At the MACE-MPA-0 (machine-learned potential) level, TaMnCoAl (F-43m) (uniaxial strain ∥ [110]: +0.75%) shows a V/N of 13.1 Å^3/atom.

According to PBEsol+D3(BJ), ordered Hg0.5Zn0.5S (Cm) has a V/N of 21.8 Å^3/atom.

At the PBE level, ordered KCl0.5Br0.5 (P4/mmm) (under 3 GPa pressure) shows a V/N of 30.4 Å^3/atom.

At the LDA level, ordered HfRuAs0.5P0.5 (P-6) ((0001) in-plane biaxial strain of +1%) shows a V/N of 15.1 Å^3/atom.

According to r²SCAN, Nb2RuAg (P4/mmm) has a V/N of 16.7 Å^3/atom.

At the r²SCAN level, CdMg2Bi2 (P-3m1) shows a V/N of 28.7 Å^3/atom.

According to PBEsol, MnFe2PdNi2 (Cm) has a V/N of 11.9 Å^3/atom.

At the PBEsol level, wurtzite CdTe (P63mc) (+1% uniaxial strain along [1-100]) shows a V/N of 34.0 Å^3/atom. In the lab, unstrained CdTe (F-43m) shows a volume of 34.01 Å³/atom (diffraction).

According to PBEsol, Li3Al2Bi2 (C2/m) ((100) in-plane biaxial strain of -2.4%) has a V/N of 22.3 Å^3/atom.

At the revPBE level, Ba2SnTiO6 (Amm2) shows a V/N of 14.6 Å^3/atom.

According to PBE+D3(BJ), ordered In0.25Ga0.75Se (P3m1) has a V/N of 25.7 Å^3/atom.

According to PBEsol, ordered GaP0.5Sb0.5 (R3m) ((0001) in-plane biaxial strain of -2%) has a V/N of 23.4 Å^3/atom.

According to PBE+rVV10L, wurtzite CdSe has a V/N of 29.3 Å^3/atom. Measurements on CdSe (P63mc) find a volume of 28.05 Å³/atom (diffraction).

According to WC, YCd3 (Fm-3m) has a V/N of 21.8 Å^3/atom. Measurements on YCd3 (Fm-3m) find a volume of 25.45 Å³/atom (diffraction).

At the r²SCAN level, ordered Mg0.5Zn0.5O (Pmc21) (uniaxial strain ∥ [100]: +2%) shows a V/N of 11.9 Å^3/atom.

According to LDA, ZrSnS2Se2 (P3m1) (uniaxial strain ∥ [1-100]: +2%) has a V/N of 23.0 Å^3/atom.